Computed values

monoclinic Si2GeO6 [No. 8] by PBEsol → cell volume per atom 8.8 Å³/atom
monoclinic Ag5InSn [No. 15], Hg_In defect, 1-in-4 replacement by HSE06 → substitutional energy 0.19 eV
cubic MgPd2Ga [No. 225], Ga_Mg⁰ defect, 32-atom supercell, elemental reference states by PET-OMAD-S (machine-learned potential) → formation energy E_f 0.26 eV
trigonal LaLuO3 (lanthanum lutetium oxide) [No. 156], (11-20) slab, 5.6 Å thick layer by r²SCAN → calculated minimum direct band gap 3.339 eV [lab value: LaLuO3 (Pnma): optical gap 5.6 eV (at an unstated temperature, on a single crystal)]
hexagonal YInO3 (yttrium indium oxide) [No. 185], Pt_In defect, 1-in-6 replacement by PBEsol+U (remark: doubtful) → calculated widest band gap in the vicinity of the Fermi level 1.168 eV [lab value: undoped YInO3 (P63cm): band gap 3.8 eV (powder, diffuse reflectance edge)]
Co3Ni8 [C2/m], Zn substituting for Co (next to 4 Co and 8 Ni), 16.7% Zn by PBEsol → DOS near E_F (about ±0.4 eV) 1.254 states/eV per atom, spin polarization around the Fermi energy -66.22 %, total spin moment m_s of the cell 17.89 μ_B, maximum local spin moment 1.716 μ_B
tetragonal MoSn2O6 [No. 136], (001) slab, 9.7 Å thick layer by PBEsol → ionization energy 5.93 eV
MgYAu4Zn2, slab model of the (11-20) surface, ≈9 Å thick, Au → Cd substitution at the outermost Au sites by MS-B86bl → calculated band-gap energy 0.00 eV
Rh3Cu [P-6m2], (11-20) surface, 5.3 Å film by HSE06 → work function φ 4.45 eV
monoclinic SrZn3 [No. 12], (100) slab, 15.2 Å thick layer by r²SCAN+rVV10 → E_surf 0.88 J/m^2
RuSnSe, slab model of the (010) surface, film thickness ~9 Å, plane indexed on the ordered lattice, S replacing the outermost Se atoms by HSE06 → calculated band-gap energy 0.00 eV
monoclinic BeAg2SnTe2S2 [No. 5] by PET-OMat-S (machine-learned potential) → cell volume per atom 26.0 Å³/atom
orthorhombic Sc3Te4 [No. 55], I_Te defect (4-fold site), 1-in-16 replacement by r²SCAN → substitutional energy 0.28 eV
cubic BaPdP [No. 198] by HSE03 → DOS near E_F (about ±0.4 eV) 0.364 states/eV per atom
Rh3CoNi3Al7 [P1], neutral Ni vacancy (next to 8 Al, 2 Co and 4 Rh), 28-atom cell by HSE06 → DOS near E_F (about ±0.4 eV) 0.316 states/eV per atom
monoclinic CaGe3S4 [No. 6] by r²SCAN+rVV10 → calculated widest band gap in the vicinity of the Fermi level 0.815 eV, calculated gap between the highest occupied and lowest unoccupied levels 0.815 eV
L21 HfPd2Sn, (110) slab, 6.9 Å thick layer by MACE-MPA-0 (machine-learned potential) → E_surf 1.08 J/m^2
tetragonal CaPtZnAl2 [No. 107], O_i⁰ defect, 25-atom supercell, elemental reference states by PBEsol → formation energy E_f -3.42 eV
orthorhombic Zr3Pd4P4 [No. 71], P_i⁰ defect, calculated in a cell of 33 atoms by r²SCAN (remark: doubtful: the cell, or its vacuum, may be too small for this result) → DOS near E_F (about ±0.4 eV) 0.358 states/eV per atom
rhombohedral BaSrCuGe [No. 160], (11-20) slab, 6.5 Å thick layer by optB88-vdW (remark: doubtful: it includes the strain energy of another functional's geometry) → E_surf 0.60 J/m^2
monoclinic AuInSn [No. 8], Va_Au⁰ defect (site 1 of 4), 36-atom supercell, elemental reference states by PET-OMAD-S (machine-learned potential) → formation energy E_f 0.99 eV
orthorhombic Na2AgCl3 [No. 71], (010) slab, 11.1 Å thick layer by PBEsol+D3(BJ) → E_vac − E_CBM 2.59 eV
monoclinic Ca4Zn4AsP3H4 [No. 8] by r²SCAN → cell volume per atom 17.0 Å³/atom
tetragonal Sr2Pt3Al4Ge [No. 115], Ga_Ge defect, 1-in-4 replacement by rev-vdW-DF2 (remark: doubtful: it includes the strain energy of another functional's geometry) → substitutional energy -0.13 eV
tetragonal Sr2IrCoSi2 [No. 115], Fe_Ir defect, 1-in-4 replacement by r²SCAN → DOS near E_F (about ±0.4 eV) 0.536 states/eV per atom
tetragonal Ga4AsP2Bi [No. 111] by HSE06 → formation energy from the elements -0.29 eV/atom
Heusler MnFe2Al [No. 225], (110) slab, 7.9 Å thick layer by PBEsol (remark: not the ground state) → ⟨d_NN⟩ 2.394 Å, film thickness t from the outermost nuclear positions 6.316 Å, shortest interatomic distance 2.350 Å
monoclinic NbMoS2Se2 [No. 6], Va_S⁰ defect (site 1 of 4), calculated in a cell of 24 atoms by rVV10 → DOS near E_F (about ±0.4 eV) 0.539 states/eV per atom
SnPtSSe3 [P3m1], neutral Pt vacancy, 24-atom cell by r²SCAN+D3(BJ) → DOS near E_F (about ±0.4 eV) 0.163 states/eV per atom
rutile lead(IV) oxide, (001) slab, 6.8 Å thick layer by HSE06 → ionization energy 8.02 eV
Ca8Sb5P [I-4], neutral Sb vacancy (site 1 of 2), 28-atom cell, from the pure elements by PET-MAD-S 1.6 (machine-learned potential) → formation energy E_f 0.55 eV
monoclinic Sr3CaRu2O9 [No. 14], Zr_Sr defect (site 3 of 3), 1-in-12 replacement by r²SCAN (remark: not the ground state) → substitutional energy -1.50 eV